DFT results

Q: What does PBEsol give for orthorhombic ZrSi₃O₈ (C222, No. 21)?
A: The cell volume per atom is 10.0 Å³ per atom.

Task: estimate the PBEsol result for chalcopyrite BeSiN₂ (I-42d, No. 122) (-0.8% uniaxial strain along [001]).
Answer: electron effective mass 0.35 m_e

In experiments on In2Ge2O7 (C2/m) at ambient pressure, the band gap is 4.43 eV.
Task: estimate the HSE06@PBE result for thortveitite-type In₂Ge₂O₇ (at 6 GPa).
Answer: calculated band gap 3.99 eV

Task: estimate the PBEsol result for Rb2CsScF6 (I4/m).
Answer: cell volume per atom 20.2 Å³ per atom

Q: What does PBEsol give for a nanosheet of Bi₂Te₂S (+2% biaxial strain in its plane)?
A: The ionization energy is 5.52 eV.

Measurements on unstrained Rb2Se (Fm-3m) find a volume of 42.97 Å³/atom (diffraction).
Task: estimate the PBE result for cubic Rb₂Se (+1.6% biaxial strain in the (110) plane).
Answer: cell volume per atom 45.5 Å³ per atom

Task: estimate the r2SCAN result for trigonal tungsten nitride (W₂N) (P-31m, No. 162) (on the lattice of Nb2N).
Answer: DOS near EF (about ±0.2 eV) 0.565 states/eV per atom

Q: What does PBEsol give for rhombohedral AgLi₅AlSn intermetallic (R3m, No. 160) (-2.4% uniaxial strain along [0001])?
A: The a-axis length is 4.560 Å, the lattice parameter c is 21.71 Å, the density is 3.672 g/cm³, the average nearest-neighbor distance ⟨dNN⟩ is 2.682 Å, the d_min(Al–first shell) is 2.597 Å and the maximum distance from Al to its first-shell neighbors is 2.786 Å.